Calculated properties

hexagonal titanium dioxide (TiO2) [No. 194] by DFT-PBEsol => volume 24.2 Å^3/atom [experiment: TiO2 (P42/mnm): volume 10.41 Å³/atom (diffraction)]
orthorhombic CoCuSi2 [No. 31] by DFT-PBE => volume 12.6 Å^3/atom